DFT results

Formula	Space group	Case	Theory	Remark	Result	observed
orthorhombic Al1 Au2 Ga1 S4	I222, orthorhombic	-	LDA	-	calculated minimum vertical band gap 0.723 eV	-
keatite (silica)	P43212, tetragonal	-3% uniaxial strain parallel to [110]	Vashishta (force field)	-	atomic volume 13.5 A^3/atom	unstrained SiO2 (P41212): volume 13.34 Å³/atom (diffraction)
orthorhombic Cr1 Pt2	Immm, orthorhombic	-	HSE	not the ground state; doubtful	lowest zone-centre optic mode frequency (negative when imaginary) 112.2 cm^-1	-
monoclinic Ag1 Ba1 N1	C2/c, monoclinic	-	r²SCAN	-	lattice parameter along the a axis 15.28 Å; b-axis length 5.825 Å; c lattice constant 9.504 Å; ρ 6.300 g/cm3; average nearest-neighbour interatomic distance 2.323 Å; conventional unit-cell parameter β 104.3 °	-
monoclinic In1 Na4 S8 Sc1 Y2	C2/m, monoclinic	-	HSE	doubtful: it includes the strain energy of another functional's geometry	formation energy per atom -1.73 eV per atom	-
triclinic C8H6CrSe4	P-1, triclinic	-	r²SCAN	doubtful: it includes the strain energy of another functional's geometry	formation energy per atom 0.39 eV per atom	-
Hf2Pt2S3Se5	P3m1	at 8 GPa	HLE17	-	calculated bandgap 0.00 eV	-
C10H12N2	P21/c	at 0.5 GPa	r²SCAN+rVV10	-	atomic volume 8.1 A^3/atom	C10H12N2 (P21/c) at ambient pressure: volume 9.28 Å³/atom (298 K, diffraction)
Ti3N2O	C2/m	on the lattice of Ti3C2O	HSE12s	-	calculated bandgap 0.00 eV	-
monoclinic B2 Cu2 S1 Se3	Pc, monoclinic	-	r²SCAN	-	formation energy per atom -0.25 eV per atom	-
tetragonal Fe4 Ni1 Pt5	P4/mmm, tetragonal	pressurized to 1.5 GPa	PET-OMat-S (machine-learned potential)	-	atomic volume 13.7 A^3/atom	-
CS2	P42/mnm	-	HSE06+D3	-	calculated bandgap 4.06 eV	-
PbZrO3	P21/m	+1.2% uniaxial strain along [010]	HSE	-	d_max from Pb to its first coordination shell 2.333 Å; average strain perpendicular to the loading direction -0.276 %	-
orthorhombic F2 Te1 Zr1	Pmmn, orthorhombic	-	GGA-PBEsol	-	median optical transition energy 3.192 eV	-
Mn2Co3NiAu2N	Fmm2	-2.25% biaxial strain in the (001) plane	r²SCAN	-	lattice parameter along the a axis 7.225 Å; b-axis length 7.605 Å; c lattice constant 7.878 Å; ρ 11.56 g/cm3; average nearest-neighbour interatomic distance 2.106 Å; shortest Co–neighbor distance in the first coordination shell 1.942 Å	-
Sc2Mn3Fe	P63/mmc	-	GGA-PBEsol	-	lowest zone-centre optic mode frequency (negative when imaginary) 122.4 cm^-1	-